With PBE, we obtain for LiClO4 (P-43m) a calculated band gap of 5.3 eV.
With r2SCAN, we obtain for trigonal ZnRhIO₆ (P312) a calculated band gap of 0.9 eV.
With r2SCAN+D4, we obtain for orthorhombic AuTe₂Br (Cmcm) a calculated band gap of 0.4 eV.
With HSE06, we obtain for tetragonal Cs₂YF₅ (P4/mmm) a calculated band gap of 8.2 eV.
Calculations on rhombohedral HgHfN₂ (R-3m) with HSE06 yield a calculated band gap of 1.5 eV.
With HSE06, we obtain for tetragonal NaTaCl₆ (sodium hexachlorotantalate) (P4₂/m) a calculated band gap of 4.0 eV.
Calculations on orthorhombic Li₂CdSnS₄ (Pmn2₁) with an optimally tuned hybrid with spin-orbit coupling yield a calculated band gap of 4.0 eV. In the lab, it shows a band gap of 3.26 eV (powder, diffuse reflectance).
With r2SCANh, we obtain for orthorhombic BeAl₂S₄ (Pnma) a calculated band gap of 3.6 eV.
With HSE06, we obtain for orthorhombic MnO₂ (manganese(IV) oxide) (Pbcn) a calculated band gap of 2.3 eV. Experiment gives MnO2 (P42/mnm) a band gap of 0.26 eV (powder).
Calculations on LiBeN (P21/c) with HSE06 yield a calculated band gap of 3.9 eV.
Calculations on rhombohedral NaLi(BF₄)₂ (R32) with HSE06 yield a calculated band gap of 10.0 eV.
With HSE06, we obtain for PdSe2Br6 (P-1) a calculated band gap of 2.2 eV.